HSE06 predicts that orthorhombic barium silicide has a computed VBM–CBM gap of 1.28 eV. In the lab, it shows a band gap of 1.3 eV (orthorhombic BaSi2 type, 300 K, indirect).

HSE06 gives YAgS2 (P212121) a computed VBM–CBM gap of 2.51 eV.

r2SCANh predicts that tetragonal double perovskite Sr2CdWO6 has a computed VBM–CBM gap of 4.45 eV.

HSEsol gives tetragonal Li2CaGeSe4 (No. 82) a computed VBM–CBM gap of 3.03 eV.

HSE06 predicts that rhombohedral YIrH6 (No. 166) has a computed VBM–CBM gap of 2.86 eV.

HSE06 predicts that cubic Ra2ThTiO6 (No. 225) has a computed VBM–CBM gap of 4.35 eV.

r²SCAN gives tetragonal ThFe4P2 (No. 136) a computed VBM–CBM gap of 0.00 eV.

HSE06 predicts that trigonal CsNaTl2Be2F8 (No. 156) has a computed VBM–CBM gap of 5.70 eV.

DD-r2SCANH with spin-orbit coupling gives hexagonal BaZn(CO3)2 (No. 176) a computed VBM–CBM gap of 8.04 eV.

HSEsol gives orthorhombic SrAg2ZrSe4 (No. 23) a computed VBM–CBM gap of 0.95 eV.

G0W0 with spin-orbit coupling gives orthorhombic CsLiHg2S3 (No. 25) a computed VBM–CBM gap of 2.07 eV.

PBE0 predicts that tetragonal RbKMgF4 (No. 107) has a computed VBM–CBM gap of 9.29 eV.

HSE06 predicts that tetragonal CuMnBr4 (No. 82) has a computed VBM–CBM gap of 1.92 eV.

PBE predicts that Ba3Os2O9 (R-3m) has a computed VBM–CBM gap of 0.00 eV.

r2SCAN+U predicts that monoclinic LiFeF4 (No. 13) has a computed VBM–CBM gap of 3.90 eV.

HSE06 gives monoclinic lithium indium pyrophosphate (No. 4) a computed VBM–CBM gap of 6.18 eV.

r2SCAN+rVV10 gives monoclinic Ca2ZrCl8 (No. 14) a computed VBM–CBM gap of 3.55 eV.

PBE0 gives HfI2Br (Amm2) a computed VBM–CBM gap of 1.69 eV.

DD-r2SCANH with spin-orbit coupling predicts that RbP3O8 (P1) has a computed VBM–CBM gap of 10.21 eV.

r2SCAN+D4 predicts that triclinic (SCl2)(PSCl3) (No. 1) has a computed VBM–CBM gap of 2.50 eV.

HSE06 predicts that orthorhombic calcium zirconium trioxide has a computed VBM–CBM gap of 5.68 eV.

PBE gives NaCl-type dysprosium monoselenide (remark: 4f levels left out) a computed VBM–CBM gap of 0.00 eV.

PBE gives full-Heusler Co2FeGa a computed VBM–CBM gap of 0.00 eV. In experiments on it, the band gap is 0 eV (metallic, no gap).

HSE06 predicts that LuBO3 (Cm) has a computed VBM–CBM gap of 7.16 eV.

HSE06 predicts that monoclinic Na2(NH3)H2 (No. 8) has a computed VBM–CBM gap of 4.25 eV.

HSEsol predicts that rhombohedral KAu3S2 (No. 166) has a computed VBM–CBM gap of 3.71 eV.

r2SCAN+rVV10 gives LuMg2AlTe5 (R-3m) a computed VBM–CBM gap of 0.00 eV.

r²SCAN predicts that orthorhombic Na2Pt3Si5 (No. 72) has a computed VBM–CBM gap of 0.00 eV.

r²SCAN gives NbOsB (P-62m) a computed VBM–CBM gap of 0.00 eV.

r²SCAN predicts that tetragonal Ba2YO3Cl (No. 129) has a computed VBM–CBM gap of 3.90 eV.

r²SCAN predicts that hexagonal NdIrSb (No. 186) (remark: 4f levels left out) has a computed VBM–CBM gap of 0.00 eV.

r2SCAN+rVV10 predicts that K2GaF5 (I4mm) has a computed VBM–CBM gap of 6.26 eV.